Calculated properties

We ran r2SCAN+rVV10 on Cs4Pd2Te3Se in C2/m (Cm order with 0% unlike pairs) and found that its atomic volume is 35.8 Å^3/atom.

We ran DFT-LDA on Fe3Ge in Pm-3m (-2% uniaxial strain along [001]) and found that its atomic volume is 11.0 Å^3/atom. When unstrained Fe3Ge (P63/mmc) is measured, the volume is 12.21 Å³/atom (diffraction).

We ran r2SCAN meta-GGA on Ti3MnPd4 in P4/mmm, no. 123 (ε_biax = -2.4% in the (001) plane) and found that its atomic volume is 14.6 Å^3/atom.

We ran MACE-MPA-0 (machine-learned potential) on Ni2W2Si3Ge in P4mm, no. 99 and found that its atomic volume is 13.2 Å^3/atom.

When Cs2NaNbOBr5 in I4mm, no. 107 is calculated with r2SCAN meta-GGA, the atomic volume is 31.2 Å^3/atom.

When Ir3Fe3Pd in Cmcm is calculated with MACE-MPA-0 (machine-learned potential), the atomic volume is 13.8 Å^3/atom.

When KHgBr3 in Pm-3m, no. 221 is calculated with r2SCAN meta-GGA, the atomic volume is 34.2 Å^3/atom.

We ran DFT-LDA on HfFePd6 in P4/mmm, no. 123 (ε_biax = -0.8% in the (001) plane) and found that its atomic volume is 14.3 Å^3/atom.

When RbVS2O8 in C2/m, no. 12 is calculated with PET-OMat-S (machine-learned potential), the atomic volume is 15.5 Å^3/atom.

We ran r2SCAN+D3(BJ) on HfMo2Se8 in P-3m1, no. 164 and found that its atomic volume is 28.3 Å^3/atom.

We ran rMS-RPBEl on TiMo2 in P63/mmc, no. 194 and found that its atomic volume is 16.8 Å^3/atom.

When Si4AsN3O2 in P1, no. 1 (P1 atomic arrangement with 46% mixed pairs) is calculated with MACE-MPA-0 (machine-learned potential), the atomic volume is 14.1 Å^3/atom.

We ran SevenNet-l3i5+D3(BJ) (machine-learned potential) on SbICl6 in P-421m, no. 113 and found that its atomic volume is 33.3 Å^3/atom.

When antimony in Imma, no. 74 is calculated with r2SCAN+D3(BJ), the atomic volume is 30.0 Å^3/atom. When Sb (R-3m) is measured, the volume is 29.99 Å³/atom (78 K, diffraction).

When CoAg7 in Fm-3m, no. 225 is calculated with rVV10 (remark: not the ground state), the atomic volume is 17.5 Å^3/atom.

When KLiCdS2 in C2/m is calculated with DFT-LDA, the atomic volume is 23.1 Å^3/atom.